First-principles data

According to r2SCAN, the zirconium palladium nitride Zr4Pd2N (Fd-3m, #227) has an average volume per atom of 17.4 Å3/atom.
According to r2SCAN+U, the protactinium uranium oxide PaU4O10 (I4/m, #87) has an average volume per atom of 13.7 Å3/atom.
According to r2SCAN, the zirconium platinum oxide Zr3PtO (Cmcm, #63) has an average volume per atom of 17.1 Å3/atom.
At the r2SCAN+rVV10 level, the cesium ytterbium selenide CsYb3Se4 (P63/mmc, #194) shows an average volume per atom of 28.3 Å3/atom.
At the r2SCAN level, the scandium cobalt iridium boride ScCoIr2B2 (Cmmm, #65) shows an average volume per atom of 11.8 Å3/atom.
According to r2SCAN, RbHfTiN3 (Cmcm) has an average volume per atom of 14.3 Å3/atom.
At the r2SCAN level, the magnesium iron rhodium germanide Mg2FeRh4Ge (P4/mmm, #123) shows an average volume per atom of 13.8 Å3/atom.
According to r2SCAN+rVV10, Cs3In2Cl6 (I4/mmm) has an average volume per atom of 33.3 Å3/atom.
At the r2SCAN level, the samarium osmium oxide Sm3Os2O10 (P-1, #2) shows an average volume per atom of 12.4 Å3/atom.
Experimentally, Sr5In3 (I4/mcm) has a volume of 39.25 Å³/atom (diffraction). According to r2SCAN, the Sr-In compound Sr5In3 (P63/mcm, #193) has an average volume per atom of 39.6 Å3/atom.
At the r2SCAN+rVV10 level, C14H12N2O6Zn (C2/c, #15) shows an average volume per atom of 9.2 Å3/atom.
At the r2SCAN level, the yttrium iridium platinum silicide YIrPtSi2 (P4/nmm, #129) shows an average volume per atom of 16.8 Å3/atom.
According to r2SCAN, the Sr-Sc-Zr-Pt compound SrScZrPt2 (I-4m2, #119) has an average volume per atom of 23.6 Å3/atom.
According to r2SCAN, the Ca-Sc-Cu compound CaScCu2 (P4/mmm, #123) has an average volume per atom of 19.4 Å3/atom.
According to r2SCAN, YRuSi (Pnma) has an average volume per atom of 17.9 Å3/atom.
At the r2SCAN+rVV10 level, Cs4As2O5 (Cm, #8) shows an average volume per atom of 24.4 Å3/atom.
At the r2SCAN+rVV10 level, the rubidium strontium uranium sulfide Rb2SrU2S7 (I4/mmm, #139) shows an average volume per atom of 29.6 Å3/atom.
In experiments on KLuMo2O8 (Pbcn), the volume is 14.95 Å³/atom (100 K, diffraction). According to r2SCAN, potassium lutetium double molybdate (P-3m1, #164) has an average volume per atom of 18.3 Å3/atom.
According to r2SCAN, the Fe-Ni-Pd compound Fe3Ni3Pd2 (Pmmm, #47) has an average volume per atom of 12.3 Å3/atom.
At the r2SCAN level, V4C2PS (P-6m2, #187) shows an average volume per atom of 11.1 Å3/atom.
According to r2SCAN, V2FePd8 (C2/m) has an average volume per atom of 14.5 Å3/atom.
Experiment gives NaClO3 (P213) a volume of 14.18 Å³/atom (diffraction). According to r2SCAN, cubic sodium chlorate has an average volume per atom of 14.0 Å3/atom.
According to r2SCAN, the La-Mg-Pd-Ga compound La2MgPd3Ga4 (P-4m2, #115) has an average volume per atom of 20.3 Å3/atom.
According to r2SCAN, Cu2AgZn8 (C2/m) has an average volume per atom of 13.7 Å3/atom.
At the r2SCAN+U+rVV10 level, the thallium neptunium vanadium chloride TlNpVCl6 (P-31c, #163) shows an average volume per atom of 30.1 Å3/atom.
According to r2SCAN, Zr5Cu4Zn (P4/mmm) has an average volume per atom of 17.5 Å3/atom.
According to r2SCAN+rVV10, the potassium gadolinium zinc telluride KGdZnTe3 (Cmcm, #63) has an average volume per atom of 32.8 Å3/atom.
At the r2SCAN level, Nb14WIn (P4/mmm) shows an average volume per atom of 18.1 Å3/atom.
According to r2SCAN, Ti5SnN (Immm) has an average volume per atom of 15.3 Å3/atom.
In the lab, Sc11Os4 (Fm-3m) shows a volume of 19.80 Å³/atom (diffraction). According to r2SCAN, the Sc-Os compound Sc11Os4 (Fm-3m, #225) has an average volume per atom of 19.8 Å3/atom.
According to r2SCAN+rVV10, the barium manganese selenide BaMnSe3 (C2/c, #15) has an average volume per atom of 25.1 Å3/atom.
At the r2SCAN+rVV10 level, Ba6SbP2I3 (C2/m, #12) shows an average volume per atom of 41.7 Å3/atom.